Crystal	Space group	System	Theory	Theoretical minimum direct energy gap [eV]	observed
orthorhombic magnesium dititanate	Pmmn, No. 59	-	BLYP	3.062	MgTi2O5 (alloy, Cmcm): band gap = 3.4 eV
tetragonal SnPb$_{4}$Se$_{5}$	I4/mmm, No. 139	+2.4% isotropic strain within the (001) plane	PBE	0.219	-
WMoS4	P-3m1	-	PBE	1.484	Mo0.5W0.5S2 (alloy, P63/mmc): smallest direct gap = 1.86 eV (300 K, A exciton transition energy, exciton binding not added)
GaAlN2	C2/m	on the lattice of ScAlN2	HSEsol	2.566	-
cubic Ga$_{4}$As$_{3}$P	P$\bar{4}$3m, No. 215	-	PBE+D3(BJ)	0.737	Ga4As3P (alloy, F-43m): band gap = 1.72 eV (film, photoluminescence)
rock-salt SrO	Fm-3m	-	HSE06@PBE	5.135	smallest direct gap = 5.79 eV (NaCl structure, 2 K, at X)
γ-gallium(II) selenide	-	-1.2% isotropic strain within the (0001) plane	LDA	1.058	unstrained GaSe (R3m): band gap = 2.1 eV (Photoluminescence)
cubic MoHfPbO$_{6}$	F$\bar{4}$3m, No. 216	cell parameters taken from BaHfMoO$_{6}$	PBE0@PBE	3.700	-
rhombohedral ZnMgSe$_{2}$	R3m, No. 160	-	PBE0@PBE	3.374	-
rhombohedral Ga$_{4}$TeSe$_{2}$S	R3m, No. 160	-	r2SCAN+D4	0.988	-
monoclinic Ge$_{2}$SiN$_{4}$	P2$_{1}$/m, No. 11	-0.75% isotropic strain within the (001) plane	PBE0@PBE	5.300	-
WGePbO6	P2	-	PBE	3.673	-
hexagonal MoW$_{3}$S$_{8}$	P$\bar{6}$m2, No. 187	-	PBE	1.503	Mo0.25W0.75S2 (alloy, P63/mmc): optical gap = 1.9 eV (1 layer, reflectance contrast at room temperature)
rhombohedral Hf$_{5}$SiN$_{8}$	R$\bar{3}$m, No. 166	-	r2SCAN+rVV10	1.687	-
trigonal ZnCdSSe	P3m1, No. 156	sheared by +2.25% between the [0001] and [11$\bar{2}$0] axes	PBE	0.571	Cd0.5Zn0.5S0.5Se0.5 (wurtzite, P63mc): band gap = 2.45 eV (film, 300 K, optical transmission)
zinc-blende cadmium(II) sulfide	-	-	PBE0@PBE	2.760	band gap = 2.42 eV (sphalerite, 298 K)
monoclinic KRbH$_{4}$N$_{2}$	Pm, No. 6	-	LDA	2.159	-
rutile-type ferrous fluoride	-	-	rSCAN	1.172	-
trigonal Al$_{2}$B$_{2}$N$_{3}$P	P3m1, No. 156	-	HSE06@PBE	2.223	-
hexagonal PbZnS$_{2}$	P$\bar{6}$m2, No. 187	-	rev-vdW-DF2	0.530	-
tetragonal TaK$_{3}$O$_{8}$	I$\bar{4}$2m, No. 121	-1.6% isotropic strain within the (001) plane	PBE0@PBE	6.477	-
WSSe	P-3m1	+3% biaxial strain in the (0001) plane, other dimensions held	GFN1-xTB (tight binding)	1.644	WSSe (alloy, P63/mmc): optical gap = 1.77 eV (1 layer, micro-photoluminescence peak)
BeZnO2	P3m1	-	PBEsol	2.080	-
trigonal Cr$_{2}$LiK$_{3}$O$_{8}$	P$\bar{3}$m1, No. 164	-	r2SCAN	3.174	-
MgZnO2	P3m1	-	RPBE	1.898	MgZnO2 (alloy, P63mc): band gap = 4.5 eV (film)
orthorhombic MgPb$_{2}$SSe$_{2}$	Immm, No. 71	+3% (010) biaxial strain, out-of-plane dimension fixed	PBE	1.092	-
monoclinic ZnCd$_{5}$S$_{6}$	Cm, No. 8	-	PBE0@PBE	2.869	-
hexagonal WO3	P6/mmm	-0.8% uniaxial strain along [0001]	HSE06@PBE	2.951	unstrained WO3 (P21/c): smallest direct gap = 3.5 eV (direct optical gap, photoelectrochemical)
tetragonal Al$_{2}$BiLaO$_{6}$	P4$_{2}$/mcm, No. 132	-2% isotropic strain within the (001) plane	HSE06@PBE	4.285	-
rhombohedral bismuth(III) telluride	R$\bar{3}$m, No. 166	-0.8% isotropic strain within the (0001) plane	HSE06@PBE	0.573	unstrained Bi2Te3 (R-3m): smallest direct gap = 0.18 eV
Ge5Si7	P3m1	+2% uniaxial strain along [1-100], other dimensions held	HSE06	0.857	-
orthorhombic zirconium titanate	Cmmm, No. 65	-1% isotropic strain within the (001) plane	PBEsol+U	2.612	unstrained ZrTiO4 (alloy, Pbcn): band gap = 3.65 eV (diffuse reflectance at room temperature)